| Compound | Space group | Theory | V/N [A^3/atom] | lab value |
|---|---|---|---|---|
| germanium(IV) oxide | Ama2, #40 | PET-OMAD-S (machine-learned potential) | 16.4 | GeO2 (P42/mnm): volume 9.22 Å³/atom (diffraction) |